Simulation summary

## zinc-blende CuCl [F-43m]
DFT (PBE) results
V/N: 20 Å³ per atom
measured: volume 19.90 Å³/atom (diffraction)

## half-Heusler HfNiSn [F-43m]
HSE06, corrected for spin-orbit coupling results
formation energy from the elements: -0.7 eV atom⁻¹